Computed values

When Mg2SeBr2 (R-3m) is calculated with r²SCAN+rVV10, the calculated band gap is 3.7 eV.

We ran r2SCAN on NiSn (P63/mmc) and found that its volume is 17 Å³/atom. In the lab, NiSn (P63/mmc) shows a volume of 18.18 Å³/atom (diffraction).